{"formula": "BaY₂HfO₆", "sg": "R32, no. 155", "xc": "MACE-MPA-0 (machine-learned potential)", "remark": "without LO-TO splitting", "top optical phonon [cm⁻¹]": 652}
{"formula": "InGaN₂", "sg": "P3m1, no. 156", "case": "[11̄00] axis strained uniaxially by -4.5%", "xc": "GFN1-xTB (tight binding)", "remark": "without LO-TO splitting", "top optical phonon [cm⁻¹]": 473}
{"formula": "Sn₃Si₅", "sg": "P4̄3m, no. 215", "case": "[111] axis strained uniaxially by +1.2%", "xc": "GFN1-xTB (tight binding)", "remark": "without LO-TO splitting", "top optical phonon [cm⁻¹]": 436}
{"formula": "SrCaO₂", "sg": "P6̄m2, no. 187", "xc": "GGA-PBE", "remark": "without LO-TO splitting", "top optical phonon [cm⁻¹]": 480}
{"formula": "PdCoOSe", "sg": "R3m, no. 160", "xc": "CHGNet 0.3.0 (machine-learned potential)", "remark": "without LO-TO splitting", "top optical phonon [cm⁻¹]": 441}
{"formula": "Sn2ZrHfO6", "sg": "P4/mmm", "xc": "MACE-MPA-0 (machine-learned potential)", "remark": "without LO-TO splitting", "top optical phonon [cm⁻¹]": 745}
{"formula": "zinc-blende scandium(III) nitride", "sg": "F4̄3m, no. 216", "lab value": "ScN (Fm-3m): highest zone-centre phonon 340.7 cm⁻¹ (film, spectroscopic ellipsometry)", "xc": "LDA", "remark": "without LO-TO splitting", "top optical phonon [cm⁻¹]": 519}
{"formula": "Ga₄TeSe₃", "sg": "P3m1, no. 156", "xc": "PBE+D3(BJ)", "remark": "without LO-TO splitting", "top optical phonon [cm⁻¹]": 302}
{"formula": "CdZnTe2", "sg": "R3m", "case": "at 2 GPa", "xc": "bond-order (force field)", "remark": "without LO-TO splitting", "top optical phonon [cm⁻¹]": 237}
{"formula": "SnSi₄Ge₅", "sg": "I4̄m2, no. 119", "xc": "PET-OMAD-S (machine-learned potential)", "remark": "without LO-TO splitting", "top optical phonon [cm⁻¹]": 390}
{"formula": "GaBN₂", "sg": "R3m, no. 160", "xc": "PET-OMat-S (machine-learned potential)", "remark": "without LO-TO splitting", "top optical phonon [cm⁻¹]": 1051}
{"formula": "Cd₃MgZn₂O₆", "sg": "P31m, no. 157", "case": "[112̄0] axis strained uniaxially by +0.5%", "xc": "r²SCAN", "remark": "without LO-TO splitting", "top optical phonon [cm⁻¹]": 557}